Simulation summary

formula, space group, case, functional, remark, result, measured
(110) orthorhombic La3InGe surface, "Fmmm, No. 69", 11.6 Å thick, r2SCAN meta-GGA, -, "near-Fermi-level density of states (DOS, window half-width ≈ 0.2 eV) 0.890 states/eV per atom", -
cubic Ba2TiMoO6, "Fm-3m, No. 225", "neutral V(Ti), pure-element reservoirs, 40-atom supercell", vdW-DF3-opt2, -, formation enthalpy 5.3 eV, -
monoclinic K2HOBr, "P21/m, No. 11", -, DFT (PBEsol), -, V/N 22 A^3/atom, -
AgBrCl, -, sheet, DFT (PBEsol), doubtful, WF 6.1 eV, -
cubic CrAg3Se4, "P-43m, No. 215", -, PET-OMat-S (machine-learned potential), -, heat of formation -0.2 eV/atom, -
(110) tetragonal Nb2RhCo surface, "P4/mmm, No. 123", 7.9 Å thick, HSE06 hybrid DFT, doubtful: it includes the strain energy of another functional's geometry, surface formation energy 2.6 J m⁻², -
(100) orthorhombic LuAu3 surface, "Pmmn, No. 59", 4.9 Å thick, HISS+SOC, -, calculated bandgap 0.0 eV, -
orthorhombic InGa2AlAs4, "Amm2, No. 38", "neutral V(Ga), pure-element reservoirs, 64-atom supercell", DFT (PBEsol), doubtful, formation enthalpy 3.1 eV, -
rhombohedral MgSc2Hf, "R-3m, No. 166", -, DFT-LDA, -, calculated bandgap 0.0 eV, -
monoclinic ordered WS0.25Te1.75, "Pm, No. 6", "neutral W(i), 24-site supercell", r2SCAN+rVV10, -, largest atomic shift in the host crystal 1.500 Å, -
Ba2LaRuO6, P-1, -, HSE06 hybrid DFT, not the ground state, calculated maximum gap around the Fermi energy 2.232 eV; calculated E_LUMO − E_HOMO 2.232 eV; largest single-site spin moment (m_max) 2.200 μB, "ordered moment 1.96 μB (powder, for Ru, neutron diffraction)"
orthorhombic ordered Hf0.25Ti0.75Au, "Fmm2, No. 42", -, r2SCAN meta-GGA, -, average distance d_avg from Hf to the 12 nearest atoms 2.934 Å, -
(11-20) rhombohedral Ba2PtNi surface, "R3m, No. 160", 8.6 Å thick, HSE06 hybrid DFT, doubtful, WF 2.4 eV, -
orthorhombic Mg2ZnO3, "Cmmm, No. 65", -, WC, -, calculated bandgap 2.3 eV, -
(010) monoclinic K2W2O7 surface, "P21/c, No. 14", 13.7 Å thick, HSE12s, -, calculated Eg (direct) 4.596 eV, -
(10-10) trigonal WCo4Al surface, "P-3m1, No. 164", 8.0 Å thick, PBEsol+DMFT, -, largest long-lived d-shell local moment in the paramagnetic state 0.760 μB; largest instantaneous d-electron local moment 1.604 μB; effective mass enhancement 1.839, -
cubic ScTaCr4, "F-43m, No. 216", "Mo(Ta), doped with 25% molybdenum", DFT-LDA, -, "near-Fermi-level density of states (DOS, window half-width ≈ 0.4 eV) 0.652 states/eV per atom", -
(100) tetragonal AgAl surface, "P4/nmm, No. 129", 5.7 Å thick, HSE06 hybrid DFT, -, "near-Fermi-level density of states (DOS, window half-width ≈ 0.2 eV) 0.338 states/eV per atom", -
ordered GaTe0.5S0.5, -, "neutral V(Ga) (next to 1 Ga, 2 S and 1 Te) in a sheet, 32-site supercell", DFT (PBEsol), doubtful, total magnetic moment per cell 0.318 μB; largest single-site spin moment (m_max) 0.021 μB, -
YbNiAl, P-62m, "(10-10) surface, 11.4 Å film", HSE06 hybrid DFT, -, calculated bandgap 0.0 eV, -
V3S2, -, two-dimensional structure, r2SCAN+rVV10, -, "near-Fermi-level density of states (DOS, window half-width ≈ 0.4 eV) 0.724 states/eV per atom", -
monoclinic Y4ZnPdAu2Al8, "Cm, No. 8", -, r2SCAN meta-GGA, -, heat of formation -0.7 eV/atom, -
(11-20) rhombohedral CoCuSn4 surface, "R-3m, No. 166", 8.8 Å thick, HSE06 hybrid DFT, doubtful, "near-Fermi-level density of states (DOS, window half-width ≈ 0.2 eV) 0.252 states/eV per atom", -
orthorhombic Hf4BN2, "Cmcm, No. 63", "neutral H(i), pure-element reservoirs, 42-atom supercell", PET-MAD-S 1.6 (machine-learned potential), -, formation enthalpy -0.5 eV, -
Zr2NbIn, -, "(110)-oriented slab, thickness of about 12 Å, with substitution of the outermost In by Pb", MS-B86bl, -, WF 4.1 eV, -
NaZrS2, R-3m, "(11-20) surface, 9.1 Å film", DFT-LDA, doubtful: it includes the strain energy of another functional's geometry, surface formation energy 0.9 J m⁻², -
tetragonal NbSi4C5, "I-4m2, No. 119", "Ge(C) (site 2 of 3), 1 in every 25 substituted", HSE06 hybrid DFT, -, "near-Fermi-level density of states (DOS, window half-width ≈ 0.4 eV) 0.227 states/eV per atom", -
orthorhombic AgNO3, "P21212, No. 18", -, DD-RSH-CAM, -, calculated bandgap 6.3 eV, -
monoclinic MnPdO4, "P21/c, No. 14", "neutral Mn(Pd), 36-site supercell", DFT (PBEsol), doubtful: it relaxed to a cell whose proportions differ from the given one's by over 8%, calculated E_LUMO − E_HOMO 0.000 eV, -
B20 NiSi, "P213, No. 198", "Co(Ni), doped with 6.25% cobalt", r2SCAN meta-GGA, -, "near-Fermi-level density of states (DOS, window half-width ≈ 0.4 eV) 0.315 states/eV per atom", -
(100) tetragonal Ti5Au2Al surface, "I4/mmm, No. 139", 10.0 Å thick, optB88-vdW, -, "near-Fermi-level density of states (DOS, window half-width ≈ 0.2 eV) 1.235 states/eV per atom", -
cubic NaCaCrH6, "F-43m, No. 216", "neutral V(Cr), 36-site supercell", DFT (PBEsol), -, total magnetic moment per cell 8 μB; largest single-site spin moment (m_max) 1.972 μB, -